Calculated properties

Task: estimate the PBEsol result for V2Ni in Fmmm.
Answer: V/N 12 Å^3/atom

Task: estimate the PET-MAD-S 1.6 (machine-learned potential) result for monoclinic Ga₂S₃ (under 8 GPa).
Answer: V/N 19 Å^3/atom
In the lab, Ga2S3 (Cc) at ambient pressure shows a volume of 21.34 Å³/atom (294 K, diffraction).

Task: estimate the TASK result for Cd2 S2 Te1 Zn1 in P3m1, no. 156.
Answer: directionally averaged hole effective mass (harmonic mean) 0.364 m₀

Task: estimate the PBEsol+D3 result for Cu2 Ge2 Mg1 Sr1 in P-3m1, no. 164.
Answer: average DOS within approximately ±0.2 eV of the Fermi level 0.409 states/eV per atom

Task: estimate the MACE-MPA-0 (machine-learned potential) result for Co4 Rh1 V1 in F-43m, no. 216.
Answer: V/N 12 Å^3/atom

Task: estimate the PBEsol result for Ba1 Te3 in P-42₁m, no. 113.
Answer: theoretical density 6.543 g/cm3, mean NN distance 3.089 Å, a 7.876 Å, unit-cell parameter c 4.257 Å and average distance between Ba and its 14 nearest neighbours 3.767 Å
As measured, it has a = 7.915, c = 4.43 Å.

Q: What does PBEsol+D3(BJ) give for Hg3 S2 Te2 Zn1 in Pmm2, no. 25 (lattice parameters set to Cd₃ZnS₂Te₂ values)?
A: The calculated band gap Eg is 0.0 eV.

Task: estimate the PET-OMat-S (machine-learned potential) result for Er1 Ir4 Sr1 in F-43m, no. 216.
Answer: V/N 19 Å^3/atom

Task: estimate the PET-OMat-S (machine-learned potential) result for Ni2CuAl2 in P3m1.
Answer: C44 40.31 GPa, Poisson's ratio νH in the Hill approximation 0.331, longitudinal sound speed in the polycrystalline material 5.883 km s⁻¹, transverse wave speed cT in a polycrystalline solid 2.960 km s⁻¹ and Debye temperature ΘD from the average sound velocity 416.5 K

Q: What does GFN1-xTB (tight binding) give for Nb1 S8 W3 in R-3m, no. 166?
A: The C33 is 94.68 GPa, the C44 is 9.02 GPa, the maximum zone-centre vibrational frequency of the computational cell is 405.5 cm^-1 and the Poisson's ratio νH in the Hill approximation is 0.275.

Task: estimate the PBEsol result for ScCu2YO4 in P-3m1.
Answer: V/N 14 Å^3/atom

Q: What does PET-OMat-S (machine-learned potential) give for Sb2 V1 in I4/mcm, no. 140 (-3% equibiaxial strain in (110))?
A: The strain energy per atom is 24.23 meV atom⁻¹ and the mean in-plane normal stress in the tension-positive convention is -7.076 GPa.

Task: estimate the PBEsol+U result for Ag1 Ga1 Hg2 O4 in I-42m, no. 121.
Answer: average DOS within approximately ±0.2 eV of the Fermi level 0.303 states/eV per atom

Q: What does r2SCAN give for NbMo4Pt2Ru in P-4m2?
A: The average DOS within approximately ±0.2 eV of the Fermi level is 0.655 states/eV per atom.

Q: What does PBEsol give for CaPdF6 in Fm-3m (+2% biaxial strain in the (111) plane)?
A: The lowest optical-branch frequency at the BZ center (negative for an imaginary mode) is -44.70 cm^-1, the direction-averaged optical dielectric constant is 2.353, the orientationally averaged refractive index in the long-wavelength limit is 1.534 and the extraordinary minus ordinary refractive index is -0.009.

Task: estimate the HSE03 result for Al6 Cu1 Ti1 in Fm-3m, no. 225 (remark: without LO-TO splitting).
Answer: highest optical phonon frequency at Γ 387 cm^-1

Task: estimate the SCAN+rVV10 result for Cu1 Te2 Y1 in I-42d, no. 122.
Answer: electron band mass 1.35 m₀

Task: estimate the PET-OMAD-S (machine-learned potential) result for S2 Sc2 Te1 in Immm, no. 71 (remark: without LO-TO splitting).
Answer: highest optical phonon frequency at Γ 324 cm^-1

Q: What does PBEsol+D3(BJ) give for Mg1 S4 Se2 Zn5 in P3m1, no. 156 (-1% equibiaxial strain in (0001))?
A: The strain energy per atom is 1.796 meV atom⁻¹ and the mean in-plane normal stress in the tension-positive convention is -1.343 GPa.

Q: What does MACE-MPA-0 (machine-learned potential) give for Hf1 Mn1 Ti4 in C2/m, no. 12 (-2.4% equibiaxial strain in (001))?
A: The strain energy per atom is 13.21 meV atom⁻¹ and the mean in-plane normal stress in the tension-positive convention is -5.196 GPa.

Q: What does r2SCAN give for V1 W2 in I4/mmm, no. 139?
A: The average DOS within approximately ±0.2 eV of the Fermi level is 0.442 states/eV per atom and the average Fermi velocity is 6.833 10⁵ m/s.

Q: What does PBEsol give for Ca2 Cu4 S3 Se1 in Cm, no. 8 (remark: without LO-TO splitting)?
A: The highest optical phonon frequency at Γ is 304 cm^-1.

Task: estimate the r²SCAN+rVV10 result for Ca1 I6 Mg1 Rb2 in Pm, no. 6.
Answer: enthalpy of formation -1.8 eV/atom

Q: What does ωB97X give for Sr2ScTaO6 in P4/mmm?
A: The calculated direct gap Eg,dir is 9.611 eV.